1. Ga2PAs [R3m]: GFN1-xTB (tight binding) elastic constant C44 29.91 GPa, Poisson's ratio (Hill average) 0.272, Vickers hardness (empirical estimate) 5.081 GPa, longitudinal speed of sound in a polycrystal 4.944 km/s, transverse speed of sound in a polycrystal 2.769 km/s, elastic Debye temperature 321.7 K
2. Fe2CoPd2 [I4mm]: EAM (force field) elastic constant C44 100.9 GPa
3. HgZnSe2 [P3m1]: DFT-PBE elastic constant C44 16.09 GPa, Poisson's ratio (Hill average) 0.334, longitudinal speed of sound in a polycrystal 3.321 km/s, transverse speed of sound in a polycrystal 1.657 km/s, elastic Debye temperature 184.5 K
4. Cu2CoAl [P3m1]: PET-OMat-S (machine-learned potential) elastic constant C44 60.58 GPa, Poisson's ratio (Hill average) 0.318, longitudinal speed of sound in a polycrystal 5.392 km/s, transverse speed of sound in a polycrystal 2.788 km/s, elastic Debye temperature 403.1 K
5. strontium hafnium sulfide (SrHfS3) [Pm-3m]: DFT-PBEsol elastic constant C44 28.24 GPa, Poisson's ratio (Hill average) 0.290, longitudinal speed of sound in a polycrystal 5.197 km/s, transverse speed of sound in a polycrystal 2.828 km/s, elastic Debye temperature 326.1 K
6. CaAgAs [P63/mmc], on the lattice of CaAuAs: DFT-PBEsol elastic constant C44 26.54 GPa
7. Cu6GaBi [P-6m2]: PET-OMat-S (machine-learned potential) elastic constant C44 43.54 GPa
8. IrCo3GeSi3 [R3]: DFT-PBEsol (remark: doubtful) elastic constant C44 99.00 GPa, Poisson's ratio (Hill average) 0.315, longitudinal speed of sound in a polycrystal 6.248 km/s, transverse speed of sound in a polycrystal 3.248 km/s, elastic Debye temperature 477.8 K
9. tantalum tetratelluride (TaTe4) [P4/mcc]: MACE-MPA-0 (machine-learned potential) elastic constant C44 22.50 GPa
10. LiCrSSe [R3m]: PET-OMat-S (machine-learned potential) elastic constant C44 19.88 GPa, Poisson's ratio (Hill average) 0.260, longitudinal speed of sound in a polycrystal 4.885 km/s, transverse speed of sound in a polycrystal 2.784 km/s, elastic Debye temperature 356.6 K
11. RhCo3Ni4Al8 [P4/mmm]: PET-OMat-S (machine-learned potential) elastic constant C44 121.9 GPa, Poisson's ratio (Hill average) 0.314, longitudinal speed of sound in a polycrystal 6.428 km/s, transverse speed of sound in a polycrystal 3.349 km/s, elastic Debye temperature 486.1 K
12. Mg7Ti [Fm-3m]: DFT-PBE elastic constant C44 39.69 GPa, largest spin moment on one atom 1.101 μB, Poisson's ratio (Hill average) 0.272, longitudinal speed of sound in a polycrystal 5.926 km/s, transverse speed of sound in a polycrystal 3.318 km/s, elastic Debye temperature 393.1 K
13. Mg4ZnO5 [R-3m]: SevenNet-0 (machine-learned potential) elastic constant C44 70.06 GPa, Poisson's ratio (Hill average) 0.261, longitudinal speed of sound in a polycrystal 7.773 km/s, transverse speed of sound in a polycrystal 4.421 km/s, elastic Debye temperature 684.9 K
14. BaAlGaO3Cl2 [P-62c]: SevenNet-0 (machine-learned potential) elastic constant C44 13.50 GPa, Poisson's ratio (Hill average) 0.257, longitudinal speed of sound in a polycrystal 4.273 km/s, transverse speed of sound in a polycrystal 2.444 km/s, elastic Debye temperature 310.3 K
15. boron phosphide (BP) [R-3m]: PET-OMat-S+D3(BJ) (machine-learned potential) elastic constant C44 139.6 GPa, Poisson's ratio (Hill average) 0.137, Vickers hardness (empirical estimate) 23.49 GPa, longitudinal speed of sound in a polycrystal 11.05 km/s, transverse speed of sound in a polycrystal 7.168 km/s, elastic Debye temperature 1038 K; vs experimental value: BP (F-43m): Poisson's ratio 0.19, Knoop hardness 32 GPa, Debye temperature 985 K
16. sodium (Na) [Im-3m]: DFT-PBE elastic constant C44 6.17 GPa, Poisson's ratio (Hill average) 0.347; vs experimental value: C44 4.2 GPa (bcc), Poisson's ratio 0.34
17. Ca2PbH6 [P-3m1]: DFT-PBE elastic constant C44 23.20 GPa
18. Cd6S3SeTe2 [P3m1]: Stillinger-Weber (force field) elastic constant C44 27.18 GPa
19. CdZn6Se2Te5 [R3m]: Stillinger-Weber (force field) elastic constant C44 23.47 GPa, Poisson's ratio (Hill average) 0.320, longitudinal speed of sound in a polycrystal 4.047 km/s, transverse speed of sound in a polycrystal 2.082 km/s, elastic Debye temperature 230.3 K
20. BaCaV2O6 [P4/mmm]: SevenNet-0 (machine-learned potential) elastic constant C44 61.04 GPa
21. magnesium silicon nitride (MgSiN2) [P3m1]: SevenNet-l3i5 (machine-learned potential) elastic constant C44 46.76 GPa, Poisson's ratio (Hill average) 0.317, longitudinal speed of sound in a polycrystal 9.151 km/s, transverse speed of sound in a polycrystal 4.739 km/s, elastic Debye temperature 705.7 K; vs experimental value: MgSiN2 (Pna21): Poisson's ratio 0.246 (powder), longitudinal speed of sound 10.33 km/s (polycrystal), transverse speed of sound 5.99 km/s (polycrystal), Debye temperature 900 K (polycrystal, from elastic constants)
22. Pb2HfNbO6 [P4/mmm]: MACE-MPA-0 (machine-learned potential) elastic constant C44 39.38 GPa
23. Cd5HgSe2Te4 [P3m1]: Stillinger-Weber (force field) elastic constant C44 19.54 GPa, Poisson's ratio (Hill average) 0.297, longitudinal speed of sound in a polycrystal 3.459 km/s, transverse speed of sound in a polycrystal 1.859 km/s, elastic Debye temperature 195.2 K
24. Pb2GeGa5 [P3m1]: PET-MAD-S 1.6 (machine-learned potential) elastic constant C44 10.83 GPa, Poisson's ratio (Hill average) 0.359, longitudinal speed of sound in a polycrystal 3.165 km/s, transverse speed of sound in a polycrystal 1.482 km/s, elastic Debye temperature 170.1 K